First-principles data

DFT-LDA run on GeSiAs2O (Cc) finished: average electron effective mass = 0.34 m₀
PBE0@PBE run on Al2 As1 Ga4 P5 (No. 25), -1% uniaxial strain along [010] finished: calculated lowest direct band-gap energy E_dir = 2.835 eV
RPBE+U run on F3 Na1 Zn1 (No. 63), at 16 GPa finished: calculated E_g = 5.90 eV
PET-MAD-S 1.6 (machine-learned potential) run on 2H-Ge finished: min. optical phonon freq. at Γ (imag. as negative) = 61.00 cm-1
DFT (PBEsol) run on C2 Cr1 Mo1 Se2 (No. 10) finished: D(E) averaged from about 0.2 eV below to about 0.2 eV above E_F = 0.487 states/eV per atom
GFN1-xTB (tight binding) run on SiGe (Pmma) finished: min. optical phonon freq. at Γ (imag. as negative) = 82.80 cm-1
PET-OMat-S (machine-learned potential) run on SrNbO3 (P4/mbm), +1.6% uniaxial strain along [001] finished: volume = 13.7 Å^3/atom; vs experiment: unstrained SrNbO3 (Pnma): volume 13.07 Å³/atom (diffraction)
DFT (PBE) run on L12-ordered Fe3Pt, +1% biaxial strain in the (001) plane (remark: without LO-TO splitting) finished: ω_max(Γ) = 272 cm-1
PBE+D3(BJ) run on Ga2 Se1 Te1 (No. 160) (remark: doubtful) finished: mass density = 5.317 g/cm³
revPBE run on Cd1 Li2 Sn1 (No. 225) finished: calculated E_g = 0.00 eV
DFT-LDA run on Ge3C (P3m1), on the lattice of Si3C finished: D(E) averaged from about 0.2 eV below to about 0.2 eV above E_F = 0.241 states/eV per atom, average Fermi velocity = 6.212 10⁵ m/s
GFN1-xTB (tight binding) run on Mo1 S4 W1 (No. 187) (remark: doubtful: it relaxed to a cell whose proportions differ from the given one's by over 8%) finished: min. optical phonon freq. at Γ (imag. as negative) = 22.72 cm-1
PET-OMAD-S+D3(BJ) (machine-learned potential) run on alpha-cristobalite-type CO2 (P41212), at 9 GPa finished: volume = 7.0 Å^3/atom; vs experiment: CO2 (Pa-3) at ambient pressure: volume 14.82 Å³/atom (150 K, diffraction)
DFT (PBE) run on Pt2 Se4 Te2 V1 (No. 12) (remark: doubtful: it includes the strain energy of another functional's geometry) finished: ΔH_f = -0.33 eV atom⁻¹
DFT (PBEsol) run on TaNbW2Mo2 (Amm2), -1.6% biaxial strain in the (100) plane finished: volume = 15.8 Å^3/atom
DFT (PBE) run on Ni5 Pt1 (No. 65), +2% uniaxial strain along [001], other dimensions held finished: nearest-neighbor distance averaged over all atoms = 2.518 Å, smallest first-neighbour distance of nickel = 2.482 Å, longest Ni–X distance (X = first-shell neighbor) = 2.611 Å
r2SCAN meta-GGA run on PbSc2B2S7 (R32) finished: mass density = 2.516 g/cm³, nearest-neighbor distance averaged over all atoms = 2.039 Å, unit-cell parameter a = 6.236 Å, unit-cell edge length c = 31.93 Å, average distance from the S site to the atoms in its nearest-neighbour shell = 1.944 Å
DFT (PBE) run on As3 Fe2 Mn3 Ru1 (No. 38), +1.6% uniaxial strain along [100] finished: D(E) averaged from about 0.2 eV below to about 0.2 eV above E_F = 0.446 states/eV per atom, spin polarization near the Fermi level = -46.64 %, maximum atom-resolved spin moment = 3.168 μB, strain energy = 0.813 meV/atom, uniaxial stress (+ tensile, − compressive) = 1.320 GPa
PBE+D3(BJ) run on Hf1 S1 Se3 Ti1 (No. 156), -0.75% uniaxial strain along [11-20] finished: volume = 21.7 Å^3/atom
DFT-LDA run on ZrTi2VSi4 (Pmmm) finished: ΔH_f = -0.53 eV atom⁻¹
r2SCAN meta-GGA run on Re1 S4 W1 (No. 187), at 6 GPa finished: D(E) averaged from about 0.2 eV below to about 0.2 eV above E_F = 0.535 states/eV per atom
PET-MAD-S 1.6 (machine-learned potential) run on cubic Ag2O (Pn-3m), -0.75% uniaxial strain along [110] finished: volume = 18.0 Å^3/atom; vs experiment: unstrained Ag2O (Pn-3m): volume 17.98 Å³/atom (diffraction)
DFT (PBEsol) run on Al2 As3 In4 P3 (No. 8) finished: volume = 24.9 Å^3/atom
MACE-MPA-0+D3(BJ) (machine-learned potential) run on Cu1 H2 O2 Rb1 (No. 5) finished: min. optical phonon freq. at Γ (imag. as negative) = -81.63 cm-1
PET-OMat-S (machine-learned potential) run on Cu1 Ni1 Si2 (No. 31) finished: bulk modulus B_0 = 133 GPa
PET-OMat-S+D3(BJ) (machine-learned potential) run on Ga1 In1 Te2 (No. 186) finished: volume = 32.5 Å^3/atom
DFT (PBEsol) run on Ga1 Se1, 2D sheet, +1.6% uniaxial strain along a shortest lattice vector finished: min. optical phonon freq. at Γ (imag. as negative) = 53.08 cm-1
MACE-MPA-0 (machine-learned potential) run on Au1 Cu1 Ni4 Sn2 (No. 166) finished: min. optical phonon freq. at Γ (imag. as negative) = 67.72 cm-1
revTPSS run on cubic PbZrO3 (No. 221), started as Pmmm finished: ΔE relative to Pm-3m = 0.00 meV/atom
DFT (PBE) run on Ga1 In1 N2 (No. 166) finished: calculated lowest direct band-gap energy E_dir = 0.620 eV; vs experiment: In0.5Ga0.5N (alloy, wurtzite, P63mc): band gap 1.75 eV (film, 295 K, optical absorption)
optB88-vdW run on Bi1 Sb1 Te3 (No. 11) finished: volume = 35.9 Å^3/atom
DFT (PBEsol) run on Al1 Ga4 In1 P6 (No. 8), +0.5% biaxial strain in the (100) plane finished: calculated E_g = 1.27 eV